DFT results

Crystal  Symmetry  Case  experiment  Functional  Volume [Å³ per atom]
BrClCs2  P4/mmm  -  -  r2SCAN  38.0
GeO8SiSn2  Immm  +1% (001) biaxial strain  -  MACE-MPA-0 (machine-learned potential)  10.8
Br7ITaY  P1  -  -  optB88-vdW  33.1
AuInNI  R3m  -  -  r2SCAN+D3(BJ)  21.4
MgO6Zn5  P3m1  -  -  PBE+D3(BJ)  12.2
CuAu-type BiNa  -  under 1 GPa  -  PBEsol  27.0
FeMn2CSn  P4/mmm  +1.5% uniaxial strain along [100]  -  CHGNet 0.3.0 (machine-learned potential)  12.0
TiRuNi2Si8  P2/m  at 4 GPa  -  PET-OMat-S (machine-learned potential)  14.2
Hf3O8Si  Cmmm  -  -  PBE  11.3
MgAl2SiO6  P-6m2  at 3 GPa  -  PBE  9.6
C8Co3Mn3  R-3m  -  -  PBE  9.1
S3SeSn2  P3m1  under 1.5 GPa  -  PBE+D3(BJ)  21.6
Al4PSbAs2  I-4  +2.4% biaxial strain in the (110) plane  -  GFN1-xTB (tight binding)  23.0
GeSi7  Pmm2  -  -  LDA  19.8
cubic barium zirconate  Pm-3m  initial space group: Pm-3m  volume 14.73 Å³/atom (diffraction)  rigid-ion Morse (force field)  14.8
rocksalt hafnium nitride  -  -  volume 11.53 Å³/atom (diffraction)  PET-OMAD-S (machine-learned potential)  11.4